Computed values

* ordered W0.25Mo0.75Se2 (P-6m2), under biaxial strain of -1% in the (0001) plane: MGGAC calculated Eg (direct) 1.542 eV
* cubic K2SnCl6 (Fm-3m): SCAN calculated Eg (direct) 2.904 eV
* MgLa2O4 (Cmce), in the MgIn2O4 lattice: r2SCAN calculated Eg (direct) 3.292 eV
* scheelite-type PbWO4 (I41/a), [001] axis strained uniaxially by -0.5%: HSE06 calculated Eg (direct) 4.626 eV, total energy per atom referenced to zero strain -0.119 meV/atom, σ_uniaxial (tensile > 0) -0.345 GPa; vs lab value: unstrained PbWO4 (I41/a): optical gap 3.8 eV (Urbach fit of room-temperature absorption edge)
* BeCd3S2Se2 (R3m), in the BeZn3S2Se2 lattice: GW (G0W0 from r²SCAN) calculated Eg (direct) 2.631 eV
* AuCuO (P21/m), (100)-plane biaxial strain: +1%, cell clamped out of plane: SCAN+rVV10 calculated Eg (direct) 0.401 eV
* C5H5NO3S (P21/c), under 1.5 GPa: HSE06+D3 calculated Eg (direct) 4.334 eV
* delafossite ScCuO2 (R-3m), under biaxial strain of +4.5% in the (0001) plane: GW (G0W0 from r²SCAN) calculated Eg (direct) 3.430 eV; vs lab value: unstrained ScCuO2 (3-layer polytype, R-3m): optical gap 3.88 eV (powder, UV-vis absorption spectra)
* orthorhombic WSnO4, sheared by +2.4% between the [010] and [001] axes: MS1 (remark: doubtful: the differences between the cells may be largely numerical noise or rounding) calculated Eg (direct) 1.551 eV; vs lab value: unstrained WSnO4 (β, P213): band gap 2.7 eV (approximate)
* C14H16N2O6 (P-1), under 2 GPa: HSE06+D3(BJ) calculated Eg (direct) 2.606 eV
* TiW2S8 (P-3m1): PBE0 calculated Eg (direct) 1.393 eV
* ordered Cd0.75Zn0.25Se0.75Te0.25 (Pm): evGW@r²SCAN calculated Eg (direct) 1.869 eV
* kesterite-type Cu2ZnSnS4, [110] axis strained uniaxially by -1.2%: revM06 calculated Eg (direct) 3.207 eV
* C16H10ZnN4O2 (P-1), under 3 GPa: PBEsol+D3(BJ) calculated Eg (direct) 2.315 eV
* Sr2Sc2O5 (P4/mmm), -3% uniaxial strain along [100]: HSE06 calculated Eg (direct) 3.584 eV, total energy per atom referenced to zero strain 0.568 meV/atom, σ_uniaxial (tensile > 0) -0.531 GPa
* KCdN3O6 (R3): r2SCAN calculated Eg (direct) 2.621 eV
* InGa3Al3P7 (R3m): HSE06 calculated Eg (direct) 2.202 eV
* Li2ZnBr2I2 (P1), [010] axis strained uniaxially by +1%: PBEsol+U calculated Eg (direct) 3.412 eV
* Cs2InCl5 (P4/mmm): PBEsol calculated Eg (direct) 2.922 eV
* CsB3S5 (P1), [100] axis strained uniaxially by +1.5%: LDA calculated Eg (direct) 2.457 eV
* C22H18O2 (P-1), under 0.5 GPa: DD-r²SCANH calculated Eg (direct) 4.457 eV
* ordered Ga0.5Al0.375In0.125As0.75Sb0.25 (Cm): r2SCAN calculated Eg (direct) 0.596 eV
* MgY2Se4 (I-4): LDA calculated Eg (direct) 2.362 eV
* beta-TaNO (P21/c), +0.75% shear strain between [001] and [010]: r²SCAN0 calculated Eg (direct) 4.406 eV; vs lab value: unstrained TaNO (P21/c): smallest direct gap 2.67 eV (powder, optical)